Q: What does PET-OMAD-S (machine-learned potential) give for Ag2CuS2 (P21/c, monoclinic)?
A: The energy of formation is -0.1 eV/atom.

Q: What does hybrid DFT (HSE06) give for Lu2Si2Se7 (C2/m, monoclinic)?
A: The energy of formation is -1.0 eV/atom.

Task: estimate the DFT-PBEsol result for Nb2TiGeC4 (P3m1, trigonal).
Answer: energy of formation 0.1 eV/atom

Task: estimate the DFT (r2SCAN) result for LaGaO3 (Imma, orthorhombic).
Answer: energy of formation -3.0 eV/atom

Task: estimate the RPA@r2SCAN result for ZrNiGa (P63/mmc, hexagonal).
Answer: energy of formation -0.6 eV/atom

Task: estimate the WC result for MnPt7Si2 (I4/mmm, tetragonal) (remark: doubtful: it includes the strain energy of another functional's geometry).
Answer: energy of formation -0.6 eV/atom

Q: What does hybrid DFT (HSE06) give for Zr6WSb2 (P-62m, hexagonal)?
A: The energy of formation is -0.5 eV/atom.

Q: What does BEEF-vdW give for Mo3Co2NiSi3 (P3m1)?
A: The energy of formation is 0.1 eV/atom.

Task: estimate the DFT (r2SCAN) result for Pb2SeTe (P3m1, trigonal).
Answer: energy of formation -0.4 eV/atom

Q: What does r2SCAN+rVV10 give for CO (Fm-3m, cubic)?
A: The energy of formation is 2.4 eV/atom.

Task: estimate the PET-OMat-S (machine-learned potential) result for InAl2NSb2 (Cm, monoclinic).
Answer: energy of formation -0.2 eV/atom

Q: What does DFT (r2SCAN) give for HfRu4Ge3 (Pmmm, orthorhombic)?
A: The energy of formation is -0.4 eV/atom.

Q: What does hybrid DFT (HSE06) give for B5P2NSb2 (R3m, rhombohedral) (remark: doubtful: it includes the strain energy of another functional's geometry)?
A: The energy of formation is 0.3 eV/atom.

Q: What does DFT (r2SCAN) give for W5TiN6 (P3m1, trigonal) (remark: doubtful: two programs disagree under PBEsol)?
A: The energy of formation is -0.4 eV/atom.

Task: estimate the hybrid DFT (HSE06) result for cubic BaMoO3.
Answer: energy of formation -2.3 eV/atom
As measured, it has a formation enthalpy of -1228 kJ/mol (cubic perovskite, powder, 298.15 K, oxygen bomb calorimetry).

Task: estimate the DFT-PBEsol result for VTiTaSi3 (Imm2, orthorhombic).
Answer: energy of formation -0.2 eV/atom

Q: What does PET-MAD-S 1.6 (machine-learned potential) give for BaYAs (I4/mmm, tetragonal)?
A: The energy of formation is -1.1 eV/atom.

Task: estimate the MS0 result for Zn6S3Se2Te (R3m) (remark: doubtful: it includes the strain energy of another functional's geometry).
Answer: energy of formation -0.7 eV/atom

Q: What does SCAN give for Hf2Ir2Co2SnAl (P-4m2, tetragonal) (remark: doubtful: it includes the strain energy of another functional's geometry)?
A: The energy of formation is -0.9 eV/atom.

Task: estimate the SevenNet-l3i5 (machine-learned potential) result for AlGaB4 (Fddd, orthorhombic).
Answer: energy of formation 0.2 eV/atom

Task: estimate the DFT-PBEsol result for ZrHf4Co (P4/mmm, tetragonal).
Answer: energy of formation -0.1 eV/atom

Task: estimate the DFT (r2SCAN) result for U3O8 (Cmmm, orthorhombic) (Cmmm starting structure).
Answer: energy of formation -3.4 eV/atom
In experiments on U3O8 (α, Amm2), the formation enthalpy is -854.1 kcal/mol (298 K, combustion calorimetry).

Q: What does DFT (r2SCAN) give for Al3GaNPAs2 (Cm, monoclinic)?
A: The energy of formation is -0.7 eV/atom.

Q: What does SevenNet-0 (machine-learned potential) give for Pd2Co3Ni2 (R3m, rhombohedral)?
A: The energy of formation is 0.1 eV/atom.